| Crystal | Symmetry | System | Theory | Result | lab value |
|---|---|---|---|---|---|
| SbNbCl4I4 | Pmmm | - | PBE+D3(BJ) | a-axis lattice constant 3.899 angstrom; unit-cell edge length b 8.347 angstrom; lattice parameter c 9.461 angstrom; density 4.660 g/cm^3; mean nearest-neighbour (NN) spacing 2.616 angstrom | - |
| monoclinic CoGe | C2/m | (001)-plane biaxial strain: +4.5% | PBE | a-axis lattice constant 12.26 angstrom; unit-cell edge length b 3.931 angstrom; lattice parameter c 4.820 angstrom; density 7.649 g/cm^3; mean nearest-neighbour (NN) spacing 2.412 angstrom; minimum first-shell distance around Ge 2.396 angstrom | CoGe (C2/m): a = 11.65, b = 3.807, c = 4.945 Å (on the paper's own axes); unstrained CoGe (Ni3Sn4 type, C2/m): density 8.24 g/cm³ (pycnometric) |
| Na2MgVF8 | I-4 | - | PBE+U | a-axis lattice constant 5.262 angstrom; lattice parameter c 10.90 angstrom | - |
| Ga3Al3N5As | Cm | +2% biaxial strain in the (001) plane | PBE | a-axis lattice constant 12.57 angstrom; unit-cell edge length b 3.364 angstrom; lattice parameter c 7.767 angstrom; density 4.577 g/cm^3; mean nearest-neighbour (NN) spacing 1.999 angstrom; minimum first-shell distance around Ga 1.980 angstrom | - |